{"formula": "AlCl3 adsorbed on amorphous InGaZnO4 with 6.9 OH per nm²", "case": "coverage 0.86 per nm², intact", "xc": "ωB97M-V//r2SCAN+rVV10", "remark": "not checked against measurements; one small patch, and a learned potential made the glass; the surface is metastable, as it has a lower form; a bond of the surface opens", "adsorption energy (against half a free Al2Cl6 molecule) [eV]": -2.28}
{"formula": "cerium-doped tetragonal-phase ZrO2 (P42/nmc), doping level 6.25% of cation sites", "case": "on a (111) polar-phase template at 0% epitaxial strain, in its own energetically favored orientation, one Zr30Ce2O64 quasirandom configuration", "xc": "r2SCAN+rVV10", "remark": "not checked against measurements", "shortest edge of the pseudocubic cell [Å]": 5.103, "middle edge of the pseudocubic cell [Å]": 5.108, "longest edge of the pseudocubic cell [Å]": 5.230}
{"formula": "an isolated pair of neutral Ne and Lu atoms", "case": "lowest electronic state found, classical scattering by the repulsive part of the potential, Lu striking Ne at rest, by laboratory energy", "xc": "scalar-relativistic r2SCAN", "remark": "not checked against measurements", "nuclear stopping cross section (at 967 eV) [eV Å²]": 582, "nuclear stopping cross section (at 2901 eV) [eV Å²]": 1030, "nuclear stopping cross section (at 9670 eV) [eV Å²]": 1800, "nuclear stopping cross section (at 29011 eV) [eV Å²]": 2690}
{"formula": "clean Si(001)-2×1 whose outermost atomic layer is Ge", "case": "reaction Te (adatom) + Ge (top layer) → Te (top layer) + Ge (adatom) (an adatom's exchange into the top layer), surface supercell of 2.36 nm²", "xc": "r2SCAN+rVV10", "remark": "not checked against measurements", "activation barrier [eV]": 1.12, "reverse barrier [eV]": 1.39, "overall barrier (largest rise from any state to a later one) [eV]": 1.12}
{"formula": "α-aluminium oxide", "case": "complex formed by an oxygen interstitial and carbon substituting for aluminum, charge +2, spin 1/2, about C1 symmetry, nucleus: Al with 6 O at 1.85 to 1.99 Å, 1.86 Å from the atom with the most spin", "xc": "DD-PBE0 on HSE06 geometries", "quadrupole coupling eQVzz/h of ²⁷Al [MHz]": 2.76, "net spin on the atom (in its Voronoi cell) [electrons]": -0.003}
{"formula": "Ru(0001)-(2×2) with 0.25 ML of O in hcp sites", "case": "F atom (bonded to 2 Ru of the surface) of reacted hexafluorobutadiene (split into F (on Ru) and C4F5 (on O and Ru)), surface concentration Γ = 0.99 nm⁻²", "xc": "PBEsol ΔSCF on r2SCAN+rVV10 geometries", "remark": "its lab check passed, but had no case like this; other products may be lower", "core-level F 1s binding energy (from the Fermi level, calibrated to one measured line) [eV]": 683.03}
{"formula": "the reaction HI* → H* + I* on Al-terminated γ-TiAl(110)", "xc": "RPBE//rev-vdW-DF2", "remark": "the path may rise further; only an estimate, as no saddle converged", "activation barrier from the adsorbed reactant [eV]": 0.02, "energy of the transition state relative to the gas-phase reactant [eV]": 0.04}
{"formula": "CH3CH2CH3* → CH3CH2CH2* + H* on Al/Co-terminated CoAl(110)", "xc": "rev-vdW-DF2", "C-H distance in the transition state (breaking bond) [Å]": 1.57, "magnitude of the transition state's imaginary frequency (rigid slab) [cm-1]": 942, "net Bader charge on the adsorbate in the transition state [e]": -0.26, "zero-point correction to the forward barrier [eV]": -0.13}
{"formula": "reaction Ni(PF3)4* → Ni(PF3)3* + PF3* on Al/Ni-terminated NiAl(110) precovered with 4.9 Al(CH3) per nm²", "case": "A = 1.64 nm²", "xc": "harmonic transition-state theory on r2SCAN+rVV10//rev-vdW-DF2", "remark": "the same calculation in rev-vdW-DF2 missed its lab check on clean surfaces' barriers; only an estimate, as no saddle converged", "log10 of the forward rate constant in s⁻¹ (200 °C)": 5.1, "log10 of the forward rate constant in s⁻¹ (300 °C)": 6.3, "log10 of the forward rate constant in s⁻¹ (400 °C)": 7.2, "log10 of the backward rate constant in s⁻¹ (300 °C, per site at unit coverages)": -4.0}
{"formula": "β-Si3N4(10-10) surface bearing 4.5 NH2 and 4.5 NH per nm², with adsorbed H2O", "case": "coverage 0.76 × 10¹⁴ cm⁻², molecular state", "xc": "RPA+rSE@PBEsol//r2SCAN+rVV10", "remark": "not checked against measurements", "adsorption energy (negative if bound) [eV]": -0.55}
{"formula": "an O vacancy with added 2 H near the interface of amorphous HfO2 on amorphous In2O3", "case": "0.6 Å into the amorphous In2O3 from interface 1", "xc": "HSE", "remark": "one site in one model; the passivant doesn't stay bonded at the defect", "net spin moment (charge state +4) [μB]": 0.00}
{"formula": "bare Si(100), with buckled dimers (p(2×2))", "case": "etch step (*Si)2(*SiI)SiI → the surface without it + SiI2(g) (SiI2 leaving, with its neighbour's I; once the site has reacted with 1 I2), 1.18 nm² cell", "xc": "rev-vdW-DF2//r2SCAN+rVV10", "remark": "r2SCAN+rVV10 missed its lab check on barriers; for the first to leave a perfect terrace; it's only for a move to another site; the saddle may be that of another motion", "activation barrier [eV]": 2.72, "reverse barrier (from an intermediate) [eV]": 0.48, "overall barrier (largest rise from any state to a later one, desorption included) [eV]": 5.03}
{"formula": "gaseous CH3CHCHCCH", "xc": "PBE0-D3(BJ)", "shortest C-H distance [Å]": 1.060, "longest C-H distance [Å]": 1.09, "shortest C-C distance [Å]": 1.200, "longest C-C distance [Å]": 1.48}
{"formula": "an isolated pair of neutral K and Tc atoms", "case": "lowest electronic state found, relative to the separate atoms", "xc": "scalar-relativistic PBE0", "remark": "not checked against measurements", "interaction energy (2 Å apart) [eV]": 1.887, "interaction energy (2.2 Å apart) [eV]": 0.773, "interaction energy (2.4 Å apart) [eV]": 0.050, "interaction energy (2.6 Å apart) [eV]": -0.428}
{"formula": "Co(CO)3(NO) adsorbed on Ir(111)-(2×2)-O with 0.25 ML O in fcc hollows", "case": "coverage 0.98 × 10¹⁴ cm⁻², molecular state", "xc": "r2SCAN+rVV10", "remark": "not checked against measurements; partly dissociated, with a bond stretched by over 18%; at best metastable, as a reacted form is lower in r2SCAN+rVV10", "adsorption energy (negative if bound) [eV]": -2.21}
{"formula": "calcium disilicide", "sg": "R-3m, No. 166", "case": "calcium interstitial", "xc": "LAK + defect scattering theory", "remark": "not checked against measurements", "residual resistivity in the dilute limit (averaged over directions) [μΩ cm per at.%]": 39.6}
{"formula": "CH3CHNCH3_ad → CH3CNCH3_ad + H_ad on the (010) facet of ScSi terminated by both Sc and Si (axis lengths c < a < b)", "xc": "r2SCAN+rVV10//rev-vdW-DF2", "remark": "not checked against measurements; the program warned about an electronic state", "reaction energy (each species adsorbed separately) [eV]": -0.01}
{"formula": "amorphous SiO2 with 4.1 OH per nm²", "case": "bis(cyclopentadienyl)ruthenium adsorbed on a full inhibitor layer of trimethoxy(propyl)silane (bound by Si(nPr)(OMe)3 + H* → SiC5H13O2* + CH4O; 2.8 per nm²), less one molecule per cell,, 1.45 nm² cell", "xc": "rev-vdW-DF2//r2SCAN+rVV10", "remark": "not checked against measurements; one patch of a glass that a learned potential made; the slab has a lower form", "molecular adsorption energy (negative if bound) [eV]": -0.66}
{"formula": "hydroxylated monoclinic HfO2(001), with 7.6 bridging OH per nm²", "case": "C atom (in C5H7O2; bonded to H and 2 C) of reacted acetylacetone (enol) (split into C5H7O2 (on Hf) and H (on O)), coverage 0.95 per nm²", "xc": "HSE06 ΔSCF on r2SCAN+rVV10 geometries", "remark": "not checked against measurements; other products may be lower", "core-level C 1s binding-energy shift (relative to C bonded to H and 2 C in gaseous Hacac) [eV]": -1.07}
{"formula": "the gas-phase dissociation Si(CH2SiMe3)Cl3⁺ → Si(CH2SiMe3)Cl2⁺ + Cl", "xc": "ωB97M-V//ωB97X-D3(BJ)", "remark": "not checked against measurements", "dissociation energy at 0 K [eV]": 1.98}
{"formula": "the gas-phase dissociative ionization e⁻ + TiI3 → TiI2⁺ + I + 2 e⁻", "xc": "ωB97M-V//ωB97X-D3(BJ)", "remark": "not checked against measurements; includes a large, rough spin-orbit shift", "thermochemical threshold energy at 0 K [eV]": 10.66}
{"formula": "AlN(0001), with NH2 on three in four of the top Al atoms and NH3 on the rest", "case": "reaction N-H* + Mo(C6H6)2 → N-Mo(C6H6)(C6H6·H)*, 1.00 nm² cell, gas at 10 Pa", "xc": "transition-state theory on r2SCAN+rVV10", "remark": "this method missed its lab check on sticking probabilities; a lower path may exist; a structure isn't fully relaxed; an upper limit; other bonds change too; the polar slab has an unscreened field; the product can fall back, so it assumes a further step that takes 1 s; with estimated vibrations", "log10 of the net rate per site in s⁻¹, ignoring competing reactions (150 °C)": -36.0, "log10 of the net rate per site in s⁻¹, ignoring competing reactions (250 °C)": -30.4, "log10 of the net rate per site in s⁻¹, ignoring competing reactions (350 °C)": -27.6, "log10 of the net rate per site in s⁻¹, ignoring competing reactions (450 °C)": -25.6}
{"formula": "amorphous In-Ga-Zn oxide (In:Ga:Zn = 5:1:3)", "case": "O atom (bonded to 1 Ga and 2 Zn; 3.10 Å from the defect) at interstitial H (charge -1; as H on metal; nearest metals Zn at 1.6 Å, Zn at 1.7 Å, Zn at 2.9 Å, In at 2.9 Å and Ga at 3.0 Å)", "xc": "LAK on r2SCAN geometries", "remark": "such values missed their lab check; a learned potential made the glass; usually not the lowest form at this charge; the sign means little, as η is near 1", "quadrupole coupling C_Q of ¹⁷O [MHz]": 4.72}
{"formula": "gaseous PI2", "case": "name: phosphorus diiodide", "xc": "r2SCAN-D4//ωB97X-D3(BJ)", "remark": "not checked against measurements", "vertical ionization energy [eV]": 8.11, "adiabatic ionization energy [eV]": 8.12, "vertical electron affinity [eV]": 1.70, "adiabatic electron affinity [eV]": 1.88, "anion vertical detachment energy [eV]": 1.88}
{"formula": "short-circuited CoSi2(001)/Hf0.5Zr0.5O2(001)/CoSi2(001) capacitor with a ferroelectric Pca2_1 film and Co-terminated electrodes", "case": "thickness 8 cation planes, ordered alloy, CoSi2 (fluorite structure) strained to the film, abrupt single-domain model, P relative to cubic fluorite", "xc": "self-consistent HSE06 on r2SCAN+rVV10 geometries", "remark": "the same calculation in HSE06 missed its lab check; the electrode is strained by up to 5.1%; a hybrid is unreliable in the metal", "electron barrier (interface that the polarization points away from) [eV]": 2.04, "electron barrier (interface that the polarization points toward) [eV]": 3.35, "hole barrier (interface that the polarization points away from) [eV]": 3.75, "hole barrier (interface that the polarization points toward) [eV]": 2.44}
{"formula": "Si dangling bond (backed by one Ge, one O and one Si) with added SH near the interface of HfO2/SiO2 on Si0.75Ge0.25(001) strained to Si", "case": "0.6 Å from interface 1 into the Si0.75Ge0.25, whose upper (001) face abuts SiO2", "xc": "HSE", "remark": "one site in one model; shallow levels aren't counted; a lower structure may be missing", "stable charge across the gap of Si0.75Ge0.25 [e]": 0.00}
{"formula": "amorphous-phase In2O3", "case": "In atom (bonded to 5 O; 2.74 Å from the defect) at an O vacancy holding one H (charge +1; as H on metal; the missing O was bonded to 3 In; nearest metals In at 1.6 Å, In at 2.2 Å, In at 2.4 Å, In at 3.1 Å and In at 3.8 Å)", "xc": "r²SCAN", "remark": "such values missed their lab check, which had only other elements; a learned potential made the glass; includes a lasting rearrangement of the glass", "quadrupole coupling C_Q of ¹¹⁵In [MHz]": -140, "field-gradient asymmetry η": 0.21}
{"formula": "Mo2N", "sg": "I41/amd", "xc": "RPBE//rev-vdW-DF2", "remark": "not checked against measurements; has imaginary modes", "formation energy [eV per atom]": -0.15, "experiment": "formation enthalpy -69.61 kJ/mol (powder, 298 K, combustion calorimetry)"}
{"formula": "isolated system of one neutral niobium atom and one neutral gold atom", "case": "lowest state found, referenced to the free atoms", "xc": "scalar-relativistic CCSD(T)", "remark": "not checked against measurements", "interaction energy (1.3 Å apart) [eV]": 63.86, "interaction energy (1.4 Å apart) [eV]": 40.47, "interaction energy (1.5 Å apart) [eV]": 25.48, "interaction energy (1.6 Å apart) [eV]": 15.75, "interaction energy (1.8 Å apart) [eV]": 5.047, "interaction energy (2 Å apart) [eV]": 0.240}
{"formula": "sphalerite-structure GaN:(Zn,Zr) with 4.17 at.% Zn and 4.17 at.% Zr relative to all cations", "case": "fully relaxed, single Ga44Zn2Zr2N48 SQS", "xc": "GGA-PBEsol", "remark": "the same calculation in HSE06 missed its lab check", "calculated band gap (counting any defect levels) [eV]": 1.23}
{"formula": "metathesis reaction WOCl4 + AlH(CH3)2 → WH(O)Cl3 + Al(CH3)2Cl in the gas phase", "xc": "ωB97X-D3(BJ)", "W-Cl distance (reacting bond in the first reactant) [Å]": 2.28, "W-Cl Mayer bond order (reacting bond in the first reactant)": 1.10, "Hirshfeld charge on the W in the first reactant [e]": 0.69, "Al-H distance (reacting bond in the second reactant) [Å]": 1.59, "Al-H Mayer bond order (reacting bond in the second reactant)": 0.94, "Hirshfeld charge on the Al in the second reactant [e]": 0.55}
{"formula": "gaseous MoCl3Br", "case": "name: bromotrichloromolybdenum", "xc": "binary-encounter-Bethe (BEB) theory on Hartree-Fock orbitals with an ωB97M-V threshold", "remark": "not checked against measurements; Hartree-Fock's electronic state may differ from DFT's", "electron-impact ionization rate coefficient (Maxwellian electrons, kT = 2 eV) [m³/s]": 3.6e-16, "electron-impact ionization rate coefficient (Maxwellian electrons, kT = 3 eV) [m³/s]": 3e-15, "electron-impact ionization rate coefficient (Maxwellian electrons, kT = 5 eV) [m³/s]": 2.1e-14, "electron-impact ionization rate coefficient (Maxwellian electrons, kT = 10 eV) [m³/s]": 1.1e-13}